Simulation summary

At the DFT (r2SCAN) level, AsF6K in R-3, rhombohedral (uniaxial strain ε = +1.5% along [0001]) shows a volume of 13.9 Å3/atom. As measured, unstrained AsF6K (R-3) has a volume of 14.17 Å³/atom (291 K, diffraction).

According to DFT (PBEsol), AlS6WY in P312, trigonal has a volume of 20.8 Å3/atom.

At the SCAN+rVV10 level, PbS2 in I4/mcm, tetragonal shows a volume of 23.4 Å3/atom.

According to DFT (r2SCAN), B2 MnNi (uniaxial strain ε = +1.5% along [111]) has a volume of 12.6 Å3/atom. In experiments on unstrained MnNi (Pm-3m), the volume is 13.23 Å³/atom (diffraction).

According to DFT (PBEsol), AgPdY2 in P4/mmm, tetragonal ((110) biaxial strain, ε = +2%) has a volume of 22.3 Å3/atom.

At the revTPSS level, NZnZr3 in Pm-3m, cubic shows a volume of 17.2 Å3/atom.

According to DFT (PBEsol), BaGePRh2 in I4mm, tetragonal has a volume of 20.1 Å3/atom.

At the DFT (PBEsol) level, half-Heusler AsIrTi ((001) biaxial strain, ε = +1%) shows a volume of 17.1 Å3/atom.

According to hybrid DFT (HSE06), Hg3MgNiRh in C2/m, monoclinic (external pressure of 8 GPa) has a volume of 18.6 Å3/atom.

At the PBEsol+D3(BJ) level, AlMgSn2Sr in I-4m2, tetragonal shows a volume of 25.2 Å3/atom.

According to EAM (force field), Mo2NiPtTi8 in I4/mmm, tetragonal ((100) biaxial strain, ε = +1.5%) has a volume of 16.8 Å3/atom.

According to hybrid DFT (HSE06), AlGeLa in P-6m2, hexagonal has a volume of 23.4 Å3/atom. In experiments on AlGeLa (I41md), the volume is 23.23 Å³/atom (diffraction).

According to DFT (PBEsol), AsCsGaH in P3m1, trigonal has a volume of 23.8 Å3/atom.

According to DFT (PBEsol), AlB3P4 in Cm has a volume of 13.6 Å3/atom.

According to MS1, rock-salt ScSe in Fm-3m, cubic ((001) biaxial strain, ε = -2%) has a volume of 19.8 Å3/atom. In experiments on unstrained ScSe (Fm-3m), the volume is 20.09 Å³/atom (diffraction).

According to DFT (PBEsol), ordered MgS0.25Se0.75 in Cm, monoclinic has a volume of 25.2 Å3/atom.

According to PBEsol+U+D3(BJ)-ATM, Cd6ZrO8 in Fm-3m has a volume of 13.4 Å3/atom.

At the MACE-MPA-0 (machine-learned potential) level, Fe3GaSi2 in P6/mmm, hexagonal shows a volume of 13.6 Å3/atom.

According to DFT (PBEsol), Nb4WMo in P-3m1 has a volume of 16.7 Å3/atom.

At the vdW-DF-cx level, As2Ni2Ta in P-3m1, trigonal shows a volume of 15.3 Å3/atom.

At the DFT (PBEsol) level, Al3IrRu4Ti2 in P4mm, tetragonal shows a volume of 13.6 Å3/atom.

According to DFT (PBEsol), BePb2SSe2 in P-3m1, trigonal has a volume of 22.4 Å3/atom.

At the DFT (PBEsol) level, BeCd3Se3Te in R3m, rhombohedral shows a volume of 26.2 Å3/atom.

According to WC, CdCsF4Tl in I4mm, tetragonal has a volume of 19.8 Å3/atom.

At the DFT (r2SCAN) level, CuIrLa in P-6m2, hexagonal shows a volume of 21.1 Å3/atom.

According to PET-OMAD-S (machine-learned potential), CdHg3Se2Te2 in Cmm2 has a volume of 31.5 Å3/atom.

At the AM05 level, BNbO4 in F-43m, cubic shows a volume of 18.3 Å3/atom. In the lab, BNbO4 (I41/amd) shows a volume of 8.81 Å³/atom (diffraction).

At the hybrid DFT (HSE06) level, GaGe3Ti2 in Amm2, orthorhombic ((001) biaxial strain, ε = +0.8%) shows a volume of 15.9 Å3/atom.

According to DFT (PBEsol), Ta2C in Pnnm has a volume of 13.6 Å3/atom. As measured, Ta2C (P-3m1) has a volume of 13.77 Å³/atom (293 K, diffraction).

According to rev-vdW-DF2, AgCu2SbTe4 in I-42m, tetragonal has a volume of 30.8 Å3/atom.

According to EAM (force field), AgAlCuPt in Pmmm, orthorhombic (remark: doubtful: it relaxed to a cell whose proportions differ from the given one's by over 8%) has a volume of 14.6 Å3/atom.

According to DFT (LDA), AlHg3La in I4mm, tetragonal ((001) biaxial strain, ε = +0.5%) has a volume of 22.9 Å3/atom.